Benchmark for MnNb2O6 (Pbcn)

### Density
| source | value | notes |
|---|---|---|
| r2SCAN+U | 5.26 g/cm³ | calculated |
| r2SCAN meta-GGA | 5.32 g/cm³ | calculated |
| HSE06 hybrid DFT | 5.28 g/cm³ | calculated |
| r2SCAN+rVV10 | 5.37 g/cm³ | calculated |
| experiment | 5.26 g/cm³ | columbite, pycnometry |
| experiment | 5.28 g/cm³ | manganocolumbite |
| experiment | 5.27 g/cm³ | columbite, X-ray density |
| experiment | 5.316 g/cm³ | columbite, X-ray density |

### Static dielectric constant
| source | value | notes |
|---|---|---|
| r2SCAN, with HSE06's ε∞ | 23.4 | calculated |
| RPBE | 31.7 | calculated |
| HSEsol | 22 | calculated |
| DFT (PBE) | 29.3 | calculated |
| DFT (PBEsol) | 28.3 | calculated |
| B3LYP | 24.7 | calculated |
| r2SCAN+U, with HSE06's ε∞ | 22.7 | calculated |
| DFT-LDA | 29.5 | calculated |
| HSE06 hybrid DFT | 23.3 | calculated |
| PBE+U | 25.8 | calculated |
| PBE0 | 23.2 | calculated |
| r2SCAN+U and HSE06 | 22.7 | calculated |
| PBEsol+U | 23.9 | calculated |
| r2SCAN+rVV10, with HSE06's ε∞ | 22.8 | calculated |
| experiment | 22.4 | ceramic, microwave frequency |

### Volume
| source | value | notes |
|---|---|---|
| r2SCAN0 | 11.62 Å³/atom | calculated |
| PBE+U | 12.22 Å³/atom | calculated |
| HSE06 hybrid DFT | 11.76 Å³/atom | calculated |
| B3LYP | 12.08 Å³/atom | calculated |
| r2SCAN+rVV10 | 11.56 Å³/atom | calculated |
| BLYP | 12.31 Å³/atom | calculated |
| HSEsol | 11.45 Å³/atom | calculated |
| PBE0 | 11.76 Å³/atom | calculated |
| r2SCAN+U | 11.81 Å³/atom | calculated |
| DFT (PBE) | 11.91 Å³/atom | calculated |
| r2SCAN meta-GGA | 11.69 Å³/atom | calculated |
| DFT (PBEsol) | 11.41 Å³/atom | calculated |
| DFT-LDA | 10.99 Å³/atom | calculated |
| RPBE | 12.35 Å³/atom | calculated |
| experiment | 11.73 Å³/atom | diffraction |